{"formula": "BN", "sg": "F-43m", "xc": "HSE06@PBE", "calculated bandgap energy [eV]": 5.87, "measured": "band gap 6.1 eV (cubic, single crystal, indirect, absorption onset, reflectance and transmittance)"}
{"formula": "SrZrNi4P4", "sg": "C2/m", "case": "at 9 gigapascals", "xc": "r2SCAN meta-GGA", "density of states within about 0.2 eV of the Fermi energy [states/eV per atom]": 0.294}
{"formula": "Ca2ZrSnO6", "sg": "Pmm2", "xc": "DFT (PBE)", "electron effective mass [m0]": 0.41}
{"formula": "Cu6InSn", "sg": "P4/mmm", "case": "under biaxial strain of +1% in the (001) plane", "xc": "PW91", "density of states within about 0.2 eV of the Fermi energy [states/eV per atom]": 0.305, "average in-plane normal stress (+ tensile, − compressive) [GPa]": 1.323}
{"formula": "AuInSe2", "sg": "P3m1", "xc": "DFT-LDA", "atomic volume [A^3/atom]": 26.7}
{"formula": "rock-salt NbC", "sg": "Fm-3m", "xc": "SevenNet-0 (machine-learned potential)", "shear modulus (VRH average) [GPa]": 135.8, "VRH-averaged elastic modulus E [GPa]": 353.2, "single-crystal elastic constant C11 [GPa]": 591.3, "single-crystal elastic constant C12 [GPa]": 147.6, "single-crystal elastic constant C44 [GPa]": 96.62, "measured": "shear modulus 198 GPa (room-temperature experiment of Brown et al. 1966), Young's modulus 488 GPa (room-temperature experiment of Brown et al. 1966), C11 620 GPa (rock salt, single crystal), C12 200 GPa (rock salt, single crystal), C44 150 GPa (rock salt, single crystal)"}
{"formula": "Ga4Al2P3As3", "sg": "P3m1", "xc": "SevenNet-l3i5 (machine-learned potential)", "single-crystal elastic constant C44 [GPa]": 27.31, "Poisson's ratio (Voigt–Reuss–Hill average)": 0.285, "empirical Vickers hardness estimate [GPa]": 5.033, "polycrystalline longitudinal elastic wave velocity vl [km s⁻¹]": 5.229, "isotropic aggregate VS [km s⁻¹]": 2.866, "Debye temperature (elastic) [K]": 338.6}
{"formula": "BiSb3S6", "case": "nanosheet, under an in-plane biaxial strain of -0.8%", "xc": "PBE+D3(BJ)", "calculated smallest direct gap [eV]": 1.122}